Calculated properties

| Crystal | Space group | System | Functional | Remark | Calculated band gap [eV] | measured |
|---|---|---|---|---|---|---|
| Au5Rh3Ta4 | Cm | - | r2SCAN | - | 0.00 | - |
| SnGe | P-6m2 | - | HISS | - | 0.27 | - |
| strontium metaplumbate | R-3 | on the lattice of BaPbO3 | HSE06 | - | 2.49 | unstrained SrPbO3 (Pnma): band gap = 1.76 eV (optical) |
| SnCd3Te4 | R-3m | on the lattice of Pb3SnTe4 | r2SCAN+rVV10 | - | 0.00 | - |
| PtS | P42/mmc | - | TPSS | - | 0.68 | band gap = 0.64 eV (tetragonal, B17, polycrystal, thermal gap, p-type) |
| scheelite-type LuVO4 | I41/a | -1% biaxial strain in the (110) plane | mBEEF | - | 2.85 | unstrained LuVO4 (I41/amd): band gap = 3.8 eV (single crystal) |
| SnAlAgS4 | I-4 | - | r2SCAN+rVV10 | - | 2.08 | - |
| FeZnSe2 | P-4m2 | - | HSE06 | not the ground state; doubtful | 1.32 | - |
| Ga5In2P7 | R3m | - | r2SCAN | - | 1.27 | - |
| α-Bi2SeO5 | Aem2 | +1.6% uniaxial strain along [001], other dimensions held | LDA | - | 2.71 | - |
| V5Fe | P4/mmm | - | HSE12s | - | 0.00 | - |
| Al5As4Sb | I-4m2 | - | optB88-vdW | - | 1.29 | - |
| C11b AlCr2 | I4/mmm | -2% uniaxial strain along [100] | HSE12 | - | 0.00 | - |
| SnAlZn4La6 | I4/mmm | - | r2SCAN+SOC | - | 0.00 | - |
| Zn2SCl2 | P-3m1 | - | r2SCAN+D3(BJ) | - | 1.95 | - |
| GaAl2InN2Sb2 | Pm | - | HISS | - | 0.00 | - |